DFT results

[DFT (LDA)] Cr3Si-type Mo3Pt: volume = 15 Å³ per atom; vs observed: volume = 15.50 Å³/atom (diffraction)
[DFT-PBEsol] tetragonal Mn4Fe4Ni (#139): volume = 11 Å³ per atom
[rev-vdW-DF2] AlIn3Se4 (P1), P1 order with 50% unlike pairs: volume = 29 Å³ per atom
[DFT-PBEsol] Ti2PdRh5 (I4/mmm): volume = 14 Å³ per atom
[DFT-PBEsol] tetragonal Mo4Pt5Pd (#123): volume = 15 Å³ per atom
[DFT-r2SCAN] orthorhombic Pd5Al (#65): volume = 15 Å³ per atom
[DFT-r2SCAN] monoclinic Ca3MgZn2N2Bi2 (#6): volume = 22 Å³ per atom
[DFT-HSE06] CaPt2Au4 (I4/mmm), +1.2% uniaxial strain along [110]: volume = 19 Å³ per atom